DFT results

With r2SCAN, we obtain for rhombohedral germanium(II) telluride (GeTe) (space group R-3m) a shear modulus of 16 GPa and a Young's modulus of 38 GPa. In experiments on GeTe (R3m), the shear modulus is 23.4 GPa (ultrasonic pulse-echo time of flight) and the Young's modulus is 50.9 GPa (resonant ultrasound spectroscopy at room temperature). Calculations on monoclinic La2NaO6Sb (space group P21/c) with r2SCAN yield a density of 6.21 g/cm³, an energy above competing phases of -17 meV/atom and a cohesive energy of 5.67 eV/atom. With r2SCAN+rVV10, we obtain for monoclinic OsSSi (space group P21/c) a formation energy of -0.4 eV/atom. Calculations on Bi2Pt2AuTe4 (space group Pbca) with r2SCAN+D4 yield a shear modulus of 25 GPa and a Young's modulus of 69 GPa. Calculations on monoclinic Nb15O37 (space group C2/m) with r2SCAN yield a volume of 14 Å³/atom. With r2SCAN, we obtain for Gd3As5O12 (space group I-43m) a volume of 15 Å³/atom. With r2SCAN, we obtain for Ca2PtSi (space group Cmcm) a volume of 22 Å³/atom. With HSE06, we obtain for orthorhombic InO2Rb (space group Pbca) a formation energy of -1.5 eV/atom.